According to MS2, trigonal ordered Sc0.5Al0.5N [P3m1] has a theoretical minimum direct band gap of 3.592 eV.

At the PBEsol+U level, GdPtHgCd [F-43m] shows a net magnetization of 1.82 μB per atom.

At the rev-vdW-DF2 level, body-centered cubic silver shows a cell volume per atom of 17.3 Å³/atom. In the lab, Ag (Fm-3m) shows a volume of 17.06 Å³/atom (diffraction).

According to GGA-PBE, rhombohedral AgLiTa2O6 [R3] has an ε(0) of 61.4.

According to GGA-PBE, monoclinic ordered PbSnSe0.5S0.5Te [Pm] (-0.5% biaxial strain in the (001) plane) has a theoretical energy band gap of 0.27 eV.

At the GGA-PBE level, orthorhombic ordered Cs0.5K0.5Cl [Cmcm] shows a conduction-band effective mass of 0.45 m0.

At the GGA-PBEsol level, cubic Ca2HfSnO6 [Fm-3m] (on the lattice of Sr2HfSnO6) shows a ⟨dNN⟩ of 2.207 Å and a ⟨d⟩ from the Ca site to its 12 NNs of 2.883 Å.

According to GGA-PBE, Mn6SnGeC2 [P4/mmm] (-1.5% biaxial strain in the (001) plane) has a density of electronic states g(E) within roughly 0.2 eV on either side of the Fermi level of 0.701 states/eV per atom, a spin polarization ratio near the Fermi energy of -38.93 % and a largest on-site spin moment of 1.089 μ_B.

At the r²SCAN level, rhombohedral Ag2Sb [R-3m] shows a density of electronic states g(E) within roughly 0.2 eV on either side of the Fermi level of 0.263 states/eV per atom and a mean Fermi velocity ⟨vF⟩ of 11.86 10⁵ m/s.

At the SevenNet-0 (machine-learned potential) level, BaSrIn2O5 [Cc] shows a frequency of the lowest Γ-point optical mode (negative values denote imaginary frequencies) of 73.28 cm⁻¹.

According to WC, γ-titanium aluminide has a cell volume per atom of 15.9 Å³/atom.

According to MACE-MPA-0 (machine-learned potential), δ-hafnium nitride (at 1.5 GPa) (remark: without LO-TO splitting) has a top zone-centre optical mode of 401 cm⁻¹.